Simulation summary

formula	space group	theory	volume [Å³ per atom]	observed
MnSnF4	P-1, No. 2	r2SCAN+U	15	-
Ti2VMo2	R-3m	PBEsol	15	-
ordered Fe5Ga0.5Al2.5	I422, No. 97	r2SCAN	13	-
CaPtZn	Imma, No. 74	r2SCAN+rVV10	18	-
Li3SmCl6	R3, No. 146	r2SCAN+rVV10	22	-
Nd2Cd7	P-3m1, No. 164	r2SCAN	24	-
LaGa2	P6/mmm	r2SCAN	24	volume 23.72 Å³/atom (293 K, diffraction)
Ag4VO4	I-4, No. 82	r2SCAN	15	-
zircon-type erbium orthovanadate	-	r2SCAN	13	volume 13.17 Å³/atom (diffraction)
Sc2CoCuSn2	Pmc21, No. 26	LDA	17	-
Mg2CrGa3	Cmcm, No. 63	r2SCAN	17	-
AuSbO3	C2/m, No. 12	r2SCAN	15	-
GaMoN2	P63mc	r2SCAN	11	-
Mn5Ga6	C2/m, No. 12	r2SCAN	15	-
Pm3Au5	Cmcm, No. 63	r2SCAN	23	-
Sr5La6Nb4O24	I41/a, No. 88	HSE06	14	-